Calculated properties

crystal; space group; system; functional; remark; result; observed
CsYbCoS3; Cmcm; -; HISS; -; largest on-site spin moment 2.339 μ_B; -
Co3AgCu3; P63mc; -; PBEsol; -; E_form 0.2 eV atom⁻¹; -
rhombohedral barium metatitanate; -; -; r2SCAN; -; mean atomic volume 13 Å3/atom; volume 12.84 Å³/atom (diffraction)
Pb3Hf2SnO9; P3m1; Au substituting for Pb (site 3 of 3), 1 in 9; PET-OMat-S (machine-learned potential); -; substitution energy E_sub 3.9 eV; -
intermetallic Ti4Co5Ir3; Pm; -; PBEsol; -; "ρ_calc 11.61 g/cm³; ⟨dNN⟩ 2.519 Å; a 5.158 Å; unit cell dimension b 3.700 Å; cell length c 7.967 Å; β (conventional cell) 90.23 °"; -
intermetallic MoNi2; I4/mmm; (001) surface plane, t_film = 21.5 Å; vdW-DF3-opt1; -; surface energy σ 2.5 J m⁻²; -
intermetallic Hf3Fe2Ni; P4/mmm; substitutional platinum on the nickel site, substitution level 1/4; PBEsol; doubtful: the average over energy may be far from the value at the Fermi level itself, and can even change the other way; electronic DOS in a window of about ±0.4 eV centered on the Fermi energy 0.804 states/eV per atom; -
B2 VRu; Pm-3m; substitutional tin on the vanadium site, substitution level 1/16; PBEsol; -; substitution energy E_sub 0.2 eV; -
Y3PtGa3; P-1; neutral Pt-on-Ga antisite (next to 1 Ga and 3 Pt), 28-atom cell, from the pure elements; r2SCAN; -; formation energy E_f -0.3 eV; -
cesium bismuth fluoride (CsBi2F7); Cmmm; (100) surface plane, t_film = 14.5 Å; r2SCAN+SOC; -; electron affinity χ 3.7 eV; -
intermetallic ZrNbGa; I4/mmm; -; PBEsol; -; lowest ω_opt(Γ) (< 0 if imaginary) 97.62 cm^-1; -
cesium palladium hydride (Cs2PdH2); Pnnm; (001) surface plane, t_film = 8.1 Å; r2SCAN; -; valence band maximum below the vacuum level 2.9 eV; -
Bi2PoSe2; R3m; freestanding sheet, 3 ML; r2SCAN+rVV10; doubtful; workfunction 6.2 eV; -
potassium gold bromide (KAuBr3); C2/m; (100) surface plane, t_film = 5.4 Å; HSE06; doubtful: it includes the strain energy of another functional's geometry; surface energy σ 0.1 J m⁻²; -
neptunium(III) chloride; P63/m; -; PBEsol; -; mean atomic volume 24 Å3/atom; volume 25.36 Å³/atom (diffraction)
Ga3N2As; P3m1; neutral nitrogen monovacancy (site 3 of 4), 36-atom supercell, referenced to the pure elements; PBEsol; -; formation energy E_f 2.7 eV; -
calcium gallium germanide (Ca3Ga2Ge4); C2/m; (010) surface plane, t_film = 6.1 Å; r2SCAN; doubtful: the cells may differ in a second way, such as a distortion that only some of them made, so their differences needn't come from the stated change; workfunction 3.8 eV; -
lanthanum manganese rhodium antimonide (La2MnRh3Sb4); P-4m2; neutral antimony monovacancy (site 3 of 3), 30-atom simulation cell; PBEsol; -; "mean outward relaxation of the nearest neighbours around the defect -0.749 Å; maximum host-atom displacement Δr_max 1.534 Å"; -
Na3Ba3As2Bi; P-62m; -; PET-OMat-S (machine-learned potential); -; "elastic constant C44 22.10 GPa; polycrystalline Poisson's ratio ν (Hill average) 0.215; longitudinal wave speed cL in a polycrystal 3.373 km/s; transverse sound velocity vt of the polycrystalline aggregate 2.034 km/s; Debye temperature ΘD from the average sound velocity 208.7 K"; -
VSn3SSe7; Cm; freestanding sheet, 1-layer; BEEF-vdW; -; "electronic DOS in a window of about ±0.2 eV centered on the Fermi energy 0.263 states/eV per atom; electron spin polarization in an energy window around EF 45.94 %; largest on-site spin moment 0.986 μ_B"; -
intermetallic TiPdZnAl; F-43m; (110) surface plane, t_film = 8.7 Å; r2SCAN; -; "⟨dNN⟩ 2.591 Å; vertical distance between the film's topmost and bottommost nuclei 7.468 Å; shortest nearest-neighbor distance 2.494 Å"; -
yttrium copper phosphide (YCuP); P-6m2; (11-20) surface plane, t_film = 9.7 Å; HSE06; -; workfunction 3.6 eV; -
In4Ga2P5As; Pm; neutral indium monovacancy (site 2 of 4), 24-atom simulation cell; PBEsol; doubtful: the moment doesn't fit the electron count, so bands are partly filled on this k-mesh; "net spin magnetic moment per cell 0.695 μ_B; largest on-site spin moment 0.135 μ_B"; -
intermetallic Sr4HgPb2; R-3m; substitutional indium on the lead site, substitution level 1/8; PBEsol; doubtful; "net spin magnetic moment per cell 0.257 μ_B; largest on-site spin moment 0.046 μ_B"; -